First-principles data

Experiment gives unstrained InAs (F-43m) a highest zone-centre phonon of 214.8 cm⁻¹. We ran SevenNet-l3i5 (machine-learned potential) on indium arsenide (InAs) (+3% equibiaxial strain in (110), other strain components zero) (remark: without LO-TO splitting) and found that its ω_max(Γ) is 191 cm⁻¹. We ran DFT (PBE) on MgZnIn4O8 (F-43m) (at 3 GPa) and found that its cell parameter a is 8.972 Å, its D_calc is 6.227 g/cm^3, its ⟨dNN⟩ is 2.077 Å, its shortest center-to-vertex distance in the Zn coordination polyhedron is 2.033 Å, its maximum first-shell Zn–neighbour separation r_max is 2.033 Å and its volumetric strain is -2.108 %. We ran rSCAN on Ge5Si (P3m1) (+0.75% biaxial strain in the (11-20) plane) and found that its volume per atom is 22.6 Å3/atom. When rhombohedral ordered In0.8Al0.2P (R3m) is calculated with rev-vdW-DF2, the volume per atom is 25.3 Å3/atom. We ran DFT (PBEsol) on orthorhombic FeMnPdPt (Cmmm) and found that its volume per atom is 13.8 Å3/atom. When antiperovskite Co3SnC (Pm-3m) (spins ferromagnetic) is calculated with SCAN, the magnetization M is 0.59 μ_B/atom. We ran SevenNet-l3i5 (machine-learned potential) on tetragonal CaCu2O4Sr (P4/mmm) and found that its elastic modulus C44 is 37.78 GPa. We ran DFT (PBE) on orthorhombic NbO6Pb2Sb (Amm2) (remark: doubtful: it includes the strain energy of another functional's geometry) and found that its formation energy per atom is -1.56 eV/atom.